DFT results

ZnAu2Ga (space group P63/mmc, hexagonal), at 2.5 GPa
functional: PBEsol
cell volume per atom: 16.9 A^3/atom

Al2TaC2 (space group C2/m, monoclinic), C2/m order
functional: PET-OMAD-S (machine-learned potential)
cell volume per atom: 11.7 A^3/atom

Ta2Fe3Al (space group P4/mmm)
functional: PET-OMat-S (machine-learned potential)
cell volume per atom: 13.5 A^3/atom

Ru3Pt5 (space group Cmmm, orthorhombic)
functional: PET-OMat-S (machine-learned potential)
cell volume per atom: 14.9 A^3/atom

PtSiGe (space group P42/mmc, tetragonal)
functional: MACE-MPA-0 (machine-learned potential)
cell volume per atom: 17.6 A^3/atom

TiMnTe4 (space group C2/m, monoclinic), -1.6% biaxial strain in the (100) plane
functional: r2SCAN+rVV10
cell volume per atom: 27.0 A^3/atom

PtPdSb4 (space group P4/mmm)
functional: r2SCAN
cell volume per atom: 23.9 A^3/atom

C4H16B5NO11 (space group P1, triclinic)
functional: HSE06+D3
cell volume per atom: 9.2 A^3/atom
measured: volume 9.50 Å³/atom (120 K, diffraction)